- IrRu3 (space group Pmm2): DFT-PBEsol heat of formation -0.05 eV atom⁻¹
- In3AuBa2 (space group Cm), +3% (001) biaxial strain, out-of-plane dimension fixed: DFT-PBEsol frequency of the lowest Γ-point optical mode (negative values denote imaginary frequencies) 38.36 cm-1
- Ag2MgSiTe4 (space group I-42m), -3% (100) biaxial strain, out-of-plane dimension fixed: DFT (r2SCAN) frequency of the lowest Γ-point optical mode (negative values denote imaginary frequencies) 18.70 cm-1
- Al2W (space group Cmcm), under 6 GPa: optB88-vdW atomic volume 14.8 A^3/atom
- AlLa (space group Pm-3m): r2SCAN+D3(BJ) computed band gap E_g 0.00 eV; vs expt.: AlLa (Cmcm): band gap = 0 eV (a metal, no gap)
- Zn2BeCdS4 (space group R3m), in the MgBeZn2S4 lattice: HSE12 computed lowest direct bandgap 3.432 eV
- Zn6S2Te3Se (space group Cm): DFT (LDA) (remark: doubtful: it includes the strain energy of another functional's geometry) heat of formation -0.57 eV atom⁻¹
- LiNa2Sb (space group P63/mmc): DFT (r2SCAN) directionally averaged hole effective mass (harmonic mean) 0.449 m₀
- Mg2BaO3 (space group Immm), under 12 GPa: QSGW computed lowest direct bandgap 6.757 eV
- ZnAl2SiN4 (space group I-42m): r2SCAN+SOC atomic volume 10.3 A^3/atom
- CdPb2S2Se (space group P-3m1): DFT (r2SCAN) m_e* 0.26 m₀
- LuHBr2 (space group P63/mmc): vdW-DF-C09 atomic volume 20.2 A^3/atom